Computed values

[PET-OMAD-S (machine-learned potential)] H2 Sr1 [Fm-3m]: shear modulus (Hill average) = 22.43 GPa, Young's modulus (Hill average) = 55.85 GPa, elastic constant C11 = 64.06 GPa, elastic constant C12 = 22.68 GPa, elastic constant C44 = 23.68 GPa, Poisson's ratio (Hill average) = 0.245
[PET-OMAD-S (machine-learned potential)] CdGeN2 [R3m]: shear modulus (Hill average) = 49.69 GPa, Young's modulus (Hill average) = 131.9 GPa, elastic constant C11 = 177.2 GPa, elastic constant C12 = 80.48 GPa, elastic constant C13 = 89.51 GPa, elastic constant C33 = 310.6 GPa
[PET-OMAD-S (machine-learned potential)] 2H delafossite AgCoO2: shear modulus (Hill average) = 63.40 GPa, Young's modulus (Hill average) = 169.8 GPa, elastic constant C11 = 304.1 GPa, elastic constant C12 = 105.8 GPa, elastic constant C13 = 99.76 GPa, elastic constant C33 = 373.0 GPa
[PET-OMAD-S (machine-learned potential)] wurtzite HgS: shear modulus (Hill average) = 13.30 GPa, Young's modulus (Hill average) = 37.07 GPa, elastic constant C11 = 76.43 GPa, elastic constant C12 = 53.05 GPa, elastic constant C13 = 43.33 GPa, elastic constant C33 = 92.42 GPa
[PET-OMAD-S (machine-learned potential)] As1 B2 N1 [P-4m2]: shear modulus (Hill average) = 127.2 GPa, Young's modulus (Hill average) = 313.7 GPa, elastic constant C11 = 327.8 GPa, elastic constant C12 = 84.60 GPa, elastic constant C13 = 151.7 GPa, elastic constant C33 = 342.3 GPa
[PET-OMAD-S (machine-learned potential)] Al3 As4 B1 [P-43m]: shear modulus (Hill average) = 42.41 GPa, Young's modulus (Hill average) = 107.6 GPa, highest zone-centre vibration of the computed cell = 517.1 cm⁻¹, energy of mixing from AlAs and BAs in the F-43m structure = 124.0 meV/atom, Poisson's ratio (Hill average) = 0.269, Vickers hardness (empirical estimate) = 6.403 GPa
[PET-OMAD-S (machine-learned potential)] KYTe2 [R-3m]: shear modulus (Hill average) = 17.87 GPa, Young's modulus (Hill average) = 44.48 GPa, elastic constant C11 = 56.16 GPa, elastic constant C12 = 15.05 GPa, elastic constant C13 = 18.35 GPa, elastic constant C33 = 45.97 GPa
[PBEsol] tiemannite (HgSe): shear modulus (Hill average) = 14.30 GPa, Young's modulus (Hill average) = 39.26 GPa, elastic constant C11 = 61.34 GPa, elastic constant C12 = 46.52 GPa, elastic constant C44 = 22.15 GPa, highest zone-centre vibration of the computed cell = 166.4 cm⁻¹; vs expt.: shear modulus 14.8 GPa (isotropic average of measured elastic constants), C11 61 GPa (300 K), C12 44 GPa (300 K), C44 22.7 GPa (zinc blende, 292 K, ultrasound)
[PBEsol] AlBN2 [P-4m2]: shear modulus (Hill average) = 179.8 GPa, Young's modulus (Hill average) = 440.6 GPa, elastic constant C11 = 566.1 GPa, elastic constant C12 = 39.84 GPa, elastic constant C13 = 171.4 GPa
[PBEsol] cubic RuSe2, at a pressure of 6 GPa: shear modulus (Hill average) = 110.0 GPa, Young's modulus (Hill average) = 276.6 GPa, elastic constant C11 = 390.4 GPa, elastic constant C12 = 90.09 GPa, elastic constant C44 = 89.15 GPa, Poisson's ratio (Hill average) = 0.258
[PET-OMAD-S (machine-learned potential)] VZn3 [Pm-3m], at 4 GPa: shear modulus (Hill average) = 72.78 GPa, Young's modulus (Hill average) = 186.5 GPa, elastic constant C11 = 210.8 GPa, elastic constant C12 = 107.9 GPa, elastic constant C44 = 91.84 GPa, Poisson's ratio (Hill average) = 0.281
[PET-OMAD-S (machine-learned potential)] sphalerite-type CdTe: shear modulus (Hill average) = 13.57 GPa, Young's modulus (Hill average) = 36.66 GPa, elastic constant C11 = 51.54 GPa, elastic constant C12 = 35.43 GPa, elastic constant C44 = 19.25 GPa, Poisson's ratio (Hill average) = 0.350; vs expt.: shear modulus 14.2 GPa, Young's modulus 37 GPa (zincblende), C11 53.8 GPa (zinc blende, 298 K), C12 36.7 GPa (cubic), C44 20.44 GPa (zincblende, 300 K), Poisson's ratio 0.41 (zincblende)